First-principles data

| compound | space group | system | theory | remark | result | lab value |
|---|---|---|---|---|---|---|
| Li3Zn4NbS8 | P-4, no. 81 | - | DFT-r2SCAN | - | volume per atom 20.5 Å3/atom | - |
| KBa2BiI2 | P-3m1, no. 164 | - | r2SCAN+rVV10 | - | volume per atom 45.2 Å3/atom | - |
| LiPd2ScTe2 | P-4m2, no. 115 | - | r2SCAN+rVV10 | - | net spin moment 0.00 μB/atom | - |
| Ca16AuTi15O46(O2) | P1, no. 1 | - | r2SCANh | - | E_f -3.30 eV/atom | - |
| ordered Ba1.5Sr1.5BeO4 | P1, no. 1 | - | an optimally tuned hybrid (PBE-based, with a spin-orbit correction) | - | calculated band gap indirectness (E_dir − E_g) from the optimally tuned hybrid 0.00 eV | - |
| KNb13O33 | Pmmm | - | DFT-r2SCAN | - | density 4.15 g/cc; energy above the convex hull of competing phases 28 meV/atom; E_coh 6.65 eV/atom | - |
| RhPtSb2 | P-3m1, no. 164 | - | OFR2 | - | net spin moment 0.00 μB/atom | - |
| 4Ha-niobium diselenide | - | - | r2SCAN+rVV10 | the magnetic order is undecided | net spin moment 0.29 μB/atom | - |
| ordered Sc0.2Al0.8N | P63mc, no. 186 | - | DFT-HSE06 | - | calculated band-gap energy 4.58 eV | Sc0.2Al0.8N (wurtzite, P63mc): band gap = 5.4 eV (film, optical absorption) |
| (100)-oriented Cu2ZnSiSe2S2 surface | C2, no. 5 | - | DFT-r2SCAN | - | IP 4.86 eV | - |
| ZnBeSiO4 | R3, no. 146 | - | DFT-r2SCAN | - | electronic contribution to the dielectric constant from r2SCAN 2.88 | - |
| Pd2W4O11Te2 | I4/mmm, no. 139 | - | DFT-r2SCAN | the magnetic order is undecided | maximum local moment m_max 0.26 μB; volume magnetization μ_0M 0.03 T; magnitude of the spin polarization at the Fermi level 36 %; energy advantage of parallel spin alignment over the best alternative arrangement 0.0 meV per magnetic atom | - |
| CaTi8O6 | P2/m | interstitial He | DFT-r2SCAN | - | E_b of one added He atom -0.38 eV; ΔV on adding one He atom 1.8 Å^3; Δμ_tot of the cell upon incorporation of a single He atom 0.00 μB | - |
| CsGe2SiAsP2 | C2/m, no. 12 | - | r2SCAN+rVV10 | - | incompressibility 27 GPa | - |
| CsYO2 | P63/mmc, no. 194 | - | r2SCAN+rVV10 | - | density 5.79 g/cc; energy above the convex hull of competing phases -61 meV/atom; E_coh 5.68 eV/atom | - |
| HfPt6Sn | P4/mmm, no. 123 | - | DFT-r2SCAN | - | density 18.79 g/cc; energy above the convex hull of competing phases -1 meV/atom; E_coh 6.25 eV/atom; total DOS at the Fermi energy 0.23 per eV per atom | - |